Simulation summary

| crystal | symmetry | system | method | remark | highest phonon wavenumber at q = 0 (without LO–TO splitting) [cm^-1] | experiment |
|---|---|---|---|---|---|---|
| 2H delafossite CuAlO2 | - | -3% [0001] uniaxial strain | rigid-ion Morse (force field) | without LO-TO splitting | 1108 | unstrained CuAlO2 (rhombohedral delafossite, R-3m): highest zone-centre phonon = 767.2 cm⁻¹ (Raman spectroscopy) |
| monoclinic ordered AlP0.25As0.75 | Cm, #8 | - | r²SCAN | without LO-TO splitting | 412 | - |
| trigonal ScCuTe2 | P3m1, #156 | +1% [11-20] uniaxial strain | GGA-PBE | without LO-TO splitting | 217 | - |
| w-BN | - | - | GGA-PBEsol | without LO-TO splitting | 1117 | BN (hexagonal, AA' stacking, P63/mmc): highest zone-centre phonon = 1366 cm⁻¹ (Raman spectroscopy) |
| trigonal In2AlP3 | P3m1, #156 | - | r²SCAN | without LO-TO splitting | 434 | - |
| orthorhombic CrTa | Cmmm, #65 | - | MACE-MPA-0 (machine-learned potential) | without LO-TO splitting | 221 | - |
| orthorhombic WVSe4 | Cmmm, #65 | - | MACE-MPA-0 (machine-learned potential) | without LO-TO splitting | 230 | - |
| Sn3Si2 | R3m | - | GFN1-xTB (tight binding) | without LO-TO splitting | 480 | - |
| ZrSiN2O | Cc | - | SevenNet-0+D3(BJ) (machine-learned potential) | without LO-TO splitting | 989 | - |
| hexagonal TaTiAl6 | P-6m2, #187 | - | PET-MAD-S 1.6 (machine-learned potential) | without LO-TO splitting | 385 | - |
| hexagonal HfNbN2 | P-6m2, #187 | +2% [11-20] uniaxial strain | GGA-PBEsol | without LO-TO splitting | 644 | - |
| BiTeI | - | 2D sheet | GGA-PBE | without LO-TO splitting | 147 | - |
| hexagonal InAlO3 | P63/mmc, #194 | - | MACE-MPA-0+D3(BJ) (machine-learned potential) | without LO-TO splitting | 745 | - |
| cubic ordered Mg0.75Zn0.25O | Pm-3m, #221 | biaxially strained by +1% in the (001) plane | PET-OMat-S (machine-learned potential) | without LO-TO splitting | 513 | - |
| trigonal YScGaN3 | P3m1, #156 | - | PET-OMAD-S (machine-learned potential) | without LO-TO splitting | 627 | - |
| orthorhombic Sc2InY2N5 | Immm, #71 | - | PET-MAD-S 1.6 (machine-learned potential) | without LO-TO splitting | 616 | - |
| tetragonal HfTeF2 | P4/mmm, #123 | - | GGA-PBEsol | without LO-TO splitting | 448 | - |
| trigonal ordered Hf0.5Zr0.5S0.5Se1.5 | P3m1, #156 | biaxially strained by +1.5% in the (0001) plane | optB88-vdW | without LO-TO splitting | 300 | - |
| hcp Ni | P63/mmc, #194 | +1.6% [1-100] uniaxial strain | MACE-MPA-0 (machine-learned potential) | without LO-TO splitting | 283 | - |
| AlAs | - | biaxially strained by -0.5% in the (001) plane | GGA-PBE | without LO-TO splitting | 349 | unstrained AlAs (zinc blende, F-43m): highest zone-centre phonon = 363 cm⁻¹ (Raman) |
| tetragonal CsHgIBr2 | P4/mmm, #123 | - | GGA-PBE | without LO-TO splitting | 114 | - |
| tetragonal Mg2ZnO3 | I4/mmm, #139 | -1.6% [100] uniaxial strain | DFT-LDA | without LO-TO splitting | 571 | - |
| orthorhombic ordered GeS0.5Se0.5 | Amm2, #38 | - | DFT-LDA | without LO-TO splitting | 279 | - |
| orthorhombic ordered Hf0.6Zr0.2Ti0.2N | Imm2, #44 | - | SevenNet-l3i5 (machine-learned potential) | without LO-TO splitting | 532 | - |